Within r²SCAN, Sr₇Pb₃N₂ (strontium lead nitride) in Cmmm is found to have a ρ_calc of 5.90 g/cm^3, a decomposition energy ΔE_d (compound minus competing phases) of -32 meV per atom, a cohesive energy E_c of 3.34 eV/atom and a DOS(E_F) of 0.13 per eV per atom.
potassium phosphide in P6₃/mmc was studied in AMSET without the carriers' screening of phonons (r2SCAN's bands fitted to HSE06's, with spin-orbit coupling), where its μ_n at 600 K from AMSET equals 38 cm²/Vs, its (S²σ)_max (n-type, T = 600 K, AMSET) equals 2.5 μW/(cm K²), its AMSET thermopower at n = 10¹⁹ cm⁻³ and T = 600 K equals -202 μV/K, its peak n-type ZT at 600 K with an assumed lattice thermal conductivity equals 0.13, its AMSET electron mobility along the second-best axis at 600 K equals 34 cm²/Vs and its Fröhlich scattering rate for electrons in the pristine material at 600 K equals 197.9 per ps.
Within r²SCAN, Zr₃NiAs₂ (zirconium nickel arsenide) in Pnma is found to have a formation energy from the elements of -1.05 eV/atom.
When Cu2CdGeS4 (Pmn21) is measured, the highest zone-centre phonon is 388 cm⁻¹ (powder, 295 K, micro-Raman). orthorhombic copper cadmium germanium sulfide was studied in r²SCAN (remark: without LO-TO splitting), where its ω_max(Γ) equals 388 cm-1.
Sc₅SiTe₅ in C2/m was studied in Eliashberg theory (on r2SCAN's linear response, with PBEsol's spin-orbit correction), where its r2SCAN electronic specific heat coefficient γ, including any spin-orbit correction equals 8.95 mJ/(mol K²), its T_c (anisotropic Eliashberg, r2SCAN, any SOC correction included) equals 0.0 K, its EPC constant λ (r2SCAN, SOC-corrected where applicable) equals 0.18, its isotropic Eliashberg T_c (r2SCAN, SOC-corrected where applicable) equals 0.0 K, its λ_ep⟨(ħω)²⟩ equals 81.4 meV² and its Allen-Dynes logarithmic average frequency ω_ln (r2SCAN, any SOC correction included) equals 17.0 meV.
Within r²SCAN, the (130) surface of Ti3AlO in Cmcm is found to have a vacuum work function of 3.91 eV.
As measured, Bi0.75Ba0.25Fe0.75Ti0.25O3 (alloy) has a static permittivity of 557 (ceramic, doped with 0.1 wt% MnO2). BaBi₃Fe₃O₁₂Ti in R3 was studied in r2SCAN+U, with HSE06's ε∞, where its static dielectric constant κ equals 43.1.
Within r2SCAN+rVV10, Hg₃S₂Te in C2 is found to have a formation energy from the elements of -0.19 eV/atom.
MnO₆Sr₂Te (113̄) in P2₁/c was studied in r²SCAN, where its surface energy per unit area equals 0.85 J/m².
the Ca-Pd-Ag compound Ca₂Pd₂Ag in Immm was studied in r²SCAN, where its average volume per atom equals 21.8 Å³/atom.
Within PBEsol with the coupling to phonons, YPt7Ge2 in I4/mmm is found to have an electronic specific heat coefficient γ of 7.91 mJ/(mol K²).
Within Boltzmann equation in r2SCAN, In₂MoO₆ (indium molybdenum oxide) in P4₂/mnm is found to have an off-diagonal share of the lattice thermal conductivity at 300 K from r2SCAN Boltzmann transport of 7.56 %, a lattice thermal conductivity anisotropy ratio κ_max/κ_min at 300 K (BTE, r2SCAN) of 1.06, a smallest principal value of the lattice thermal conductivity tensor at 300 K from the Boltzmann transport equation with r²SCAN of 7.61 W/mK, a mean relative spectral width of the phonon modes at 300 K from Boltzmann transport theory at the r²SCAN level of 3.38 % and a lattice thermal conductivity (κ_xx + κ_yy + κ_zz)/3 at 300 K (r2SCAN, BTE) of 7.90 W/mK.
Within r²SCAN, the Er-Ni-Ga compound Er₃Ni₂Ga₄ in C2/m is found to have a shear modulus μ of 53 GPa and an elastic modulus (E) of 135 GPa.
Within r²SCAN, PrCu₂Si₂ (praseodymium copper silicide) in I4/mmm (remark: 4f moments left out) is found to have a net magnetic moment μ of 0.00 μB per atom.
the Ti-Co-Ga compound Ti₃Co₄Ga in R3̄m was studied in r²SCAN, where its max. atomic moment equals 1.30 Bohr magnetons, its net magnetization equals 0.34 T, its Fermi-level spin polarization magnitude equals 100 % and its energy of the lowest non-ferromagnetic order relative to the ferromagnetic state equals 67 meV per magnetic atom.
Within r²SCAN, In₆O₇Si₂ (101̄0) in P3̄ is found to have a surface energy per unit area of 0.25 J/m².